First-principles data

Crystal; Space group; Case; measured; Theory; Result
CaPbTi2O6; Pmc21; -; -; r²SCAN+rVV10; "mass density 6.22 g/cc; energy above the convex hull of competing phases 18 meV per atom; cohesive energy 6.26 eV/atom"
WMoSe2S2; P-6m2; -; WMoSe2S2 (alloy, P63/mmc): optical gap 1.74 eV (nanostructure, UV-Vis absorbance); HSE06+D3; "calculated minimum direct band gap 1.14 eV; calculated Eg (with SOC) 0.89 eV; mass density 7.83 g/cc; energy above the convex hull of competing phases 44 meV per atom"
PdPt2S6; R-3m; -; -; r²SCAN+rVV10; cell volume per atom 19 Å^3/atom
BiPd2Te3; P3m1; -; -; r²SCAN+rVV10, from the Fermi surface; directionally averaged Drude plasma energy 4.77 eV
Cu2AgAu7AlO2; R3m; -; -; r²SCAN+rVV10; "intraband plasma frequency maximised over crystal directions 7.86 eV; plasma frequency anisotropy (ωp,max − ωp,min) 7.16 eV"
Ga(NH2)F2; C2/m; -; -; the Wannier-Mott model (on r²SCAN's masses and permittivity); "exciton binding energy Eb (Wannier–Mott model) 0.971 eV; Wannier exciton Bohr radius aX 3.2 Å"
YC2H; Cmcm; -; -; r²SCAN; magnetization M 0.0 μ_B/atom
ZnC2PH6F; P21/c; -; -; HSE; calculated minimum direct band gap 4.11 eV
LiIn; Fd-3m; -; -; r²SCAN; formation energy per atom -0.4 eV/atom
Mg2GeO4 (magnesium orthogermanate); Imma; -; Mg2GeO4 (Fd-3m): volume 10.01 Å³/atom (diffraction); r²SCAN; cell volume per atom 10 Å^3/atom
KIBr2Cl2; I-42m; -; -; r²SCAN+rVV10; formation energy per atom -0.9 eV/atom
h-boron nitride; P63/mmc; gap: G0W0; -; the Bethe-Salpeter equation (on r²SCAN's bands, from G0W0's gap); calculated excitation energy of the lowest bright exciton (using the G0W0 quasiparticle gap) 5.92 eV